DFT results

When the (110) face of Fe2CoNi in Pmmm, No. 47 (d_slab = 6.2 Å) is calculated with PBEsol, the net magnetic moment is 1.99 μB/atom.

We ran PBE on the (001) face of NaCl-type gadolinium nitride (d_slab = 15.0 Å) and found that its net magnetic moment is 3.50 μB/atom.

In the lab, Ni3Fe (Pm-3m) shows a saturation moment per atom of 1.2 μB (Cu3Au type, ordered, approximate). When L12 Ni3Fe is calculated with vdW-DF-C09, the net magnetic moment is 1.19 μB/atom.

We ran PBE on MgMn6AlGa2As3 in P-6m2, No. 187 and found that its net magnetic moment is 0.96 μB/atom.

When TiN (titanium nitride) in P-6m2, No. 187 is calculated with MS2, the net magnetic moment is 0.30 μB/atom.

We ran PBE on RuFe2Ni in P4/mmm, No. 123 and found that its net magnetic moment is 1.79 μB/atom.

We ran PBE+D3(BJ) on a sheet of FeCoO4 in P2/m (2 layers) and found that its net magnetic moment is 0.50 μB/atom.

We ran vdW-DF on inverse Heusler Mn2RuSi (remark: doubtful) and found that its net magnetic moment is 0.50 μB/atom.

When a nanosheet of VSnSe4 in P2/m, No. 10 (1L) is calculated with vdW-DF-cx, the net magnetic moment is 0.17 μB/atom.

We ran PBE on Cs2NiO2 in I4/mmm, No. 139 and found that its net magnetic moment is 0.40 μB/atom.

In experiments on MnPdGe (P-62m), the net moment is 1.17 μB/atom (at 6 K). We ran PBE on MnPdGe in P-62m, No. 189 and found that its net magnetic moment is 1.10 μB/atom.

We ran PBE on the (110) face of Heusler Co2MnGa in Fm-3m, No. 225 (d_slab = 4.0 Å) and found that its net magnetic moment is 1.61 μB/atom.

We ran PBEsol on the (001) face of FeF2 (iron(II) fluoride) in P4_2/mnm, No. 136 (d_slab = 5.6 Å) (remark: not the ground state) and found that its net magnetic moment is 1.33 μB/atom.

When the (11-20) face of MnBi (manganese bismuth) in P6_3/mmc, No. 194 (d_slab = 8.4 Å) is calculated with MS2, the net magnetic moment is 1.85 μB/atom.

We ran PBE on Ta3Mn3Sn2 in P-6m2, No. 187 and found that its net magnetic moment is 0.61 μB/atom.

When the (110) face of Mn2CoAu in P4/mmm, No. 123 (d_slab = 4.2 Å) is calculated with PBEsol (remark: not the ground state), the net magnetic moment is 2.32 μB/atom.

We ran PBEsol on the (010) face of CrFeB2 in Pmc2_1, No. 26 (d_slab = 4.1 Å) (remark: doubtful) and found that its net magnetic moment is 0.33 μB/atom.

When ZnMn2Se4 in Fd-3m, No. 227 is calculated with PBEsol, the net magnetic moment is 1.06 μB/atom.

We ran r2SCAN on the (110) face of Fe5PtNi4 in Pmmm, No. 47 (d_slab = 6.3 Å) and found that its net magnetic moment is 1.82 μB/atom.

We ran HSEsol on a nanosheet of H2CrO2 in Cmc2_1, No. 36 (1L) (remark: not the ground state) and found that its net magnetic moment is 0.80 μB/atom.

We ran r2SCAN on a (010) surface slab of Fe2Co (~8 Å thick ({110} of the parent cubic lattice), outermost Fe replaced by Al) and found that its net magnetic moment is 1.36 μB/atom.

When HgMnO3 in Pm-3m, No. 221 is calculated with r2SCAN, the net magnetic moment is 0.61 μB/atom.

When a nanosheet of VAsBr in P3m1, No. 156 (3-layer slab) is calculated with PBE+D3(BJ), the net magnetic moment is 0.21 μB/atom.

Measurements on Fe0.5Ni0.5 (alloy, Fm-3m) find a saturation moment per atom of 1.56 μB (single crystal, 300 K, disordered, volume magnetization). When tetrataenite (NiFe) is calculated with PBE, the net magnetic moment is 1.63 μB/atom.